Simulation summary

Ba2PF in R-3m; r2SCAN; volume: 29 Å³/atom
Cs3Mn3InAsF9 in C222; HSE06; volume: 18 Å³/atom
SrTa3Au in Pmma; r2SCAN; formation energy: -0.2 eV/atom
CoNi3Be4 in R3; r2SCAN+DMFT at 600 K with a fixed double counting, paramagnetic; paramagnet's gap by DMFT: 0.0 eV; mass enhancement by DMFT: 1.28; electronic heat capacity coefficient γ by DMFT, per formula unit: 9.9 mJ/(mol K²); largest instantaneous local moment along one axis by DMFT: 1.27 μB; paramagnet's largest lasting local moment along one axis by DMFT: 0.16 μB
MnCoB(1 1 1) surface in Pnma; r2SCAN; work function: 4.6 eV
AuNbSe4 in C2/m; r2SCAN+rVV10; formation energy: -0.5 eV/atom
Ca3SiSe5 in P-1; r2SCAN; volume: 28 Å³/atom
bismuth niobate (BiNbO4) in P2_1; r2SCAN; energy above competing phases: 137 meV/atom
NaInS2 in P-4m2; HSE06; volume: 27 Å³/atom [expt.: NaInS2 (R-3m): volume = 20.76 Å³/atom (diffraction)]
Nd2Pd3Sb4 in P4/nmm; r2SCAN+rVV10; density: 8.69 g/cm³
HfNi4As4 in P2_1/m; r2SCAN+rVV10; formation energy: -0.4 eV/atom
FeGaGe2 in P4/nmm; r2SCAN; magnetic moment: 0.0 μB/atom